* rhombohedral ScBiAl$_2$O$_6$ in No. 146, uniaxial strain ε = +1.6% along [1$\bar{1}$00]: B3LYP theoretical band gap E$_g$ 4.59 eV
* Mg$_2$SiSe$_6$S, isolated sheet, +1.5% in-plane biaxial strain: HSE06 (remark: doubtful: the cells may differ in a second way, such as a distortion that only some of them made, so their differences needn't come from the stated change) theoretical band gap E$_g$ 1.77 eV
* monoclinic ordered Cd$_{0.6}$Hg$_{0.2}$Zn$_{0.2}$Te in No. 8: PBEsol theoretical band gap E$_g$ 0.36 eV
* trigonal MgCd$_5$S$_6$ in No. 156, lattice fixed to that of MgCd$_5$Se$_6$: HSE06@PBE theoretical band gap E$_g$ 1.96 eV
* monoclinic Ga$_5$AlAs$_6$ in No. 8: PBEsol theoretical band gap E$_g$ 0.57 eV
* orthorhombic AlB$_3$N$_4$ in No. 44, at 3 gigapascals: PBE+D3 theoretical band gap E$_g$ 3.08 eV
* orthorhombic MgSiAs$_2$ in No. 33: r²SCAN theoretical band gap E$_g$ 1.77 eV; vs measured: MgSiAs2 (I-42d): optical gap = 1.83 eV (at an unstated temperature)
* TiSiC2 in P3m1: revPBE theoretical band gap E$_g$ 0.99 eV
* Ga2SbAs in P-4m2, on the lattice of In2SbAs: HSE06 theoretical band gap E$_g$ 0.00 eV; vs measured: unstrained GaAs0.5Sb0.5 (alloy, F-43m): band gap = 0.81 eV
* tetragonal KNaPdH$_4$ in No. 119: HSE06@PBE theoretical band gap E$_g$ 3.54 eV
* Ga6P4SbAs in Pm: GLLB-SC theoretical band gap E$_g$ 1.00 eV
* HgBr2 in P42/nmc: LDA theoretical band gap E$_g$ 1.02 eV; vs measured: HgBr2 (Cmc21): band gap = 3.5 eV (end member of Hg(Br,I)2 series)
* SiGa in I-4m2, on the lattice of SiSn: PBEsol theoretical band gap E$_g$ 0.00 eV
* orthorhombic Li$_2$GeO$_3$ in No. 36, +0.5% equibiaxial strain in (010): HSE06@PBE theoretical band gap E$_g$ 5.36 eV; vs measured: unstrained Li2GeO3 (Cmc21): optical gap = 6.0 eV
* AlNbAs$_2$Br$_2$, isolated sheet, -1.6% in-plane biaxial strain: PBE theoretical band gap E$_g$ 0.35 eV
* tetragonal ordered Cd$_{0.5}$Zn$_{0.5}$SnO$_2$ in No. 99, at 6 gigapascals: PBE+D3 theoretical band gap E$_g$ 0.43 eV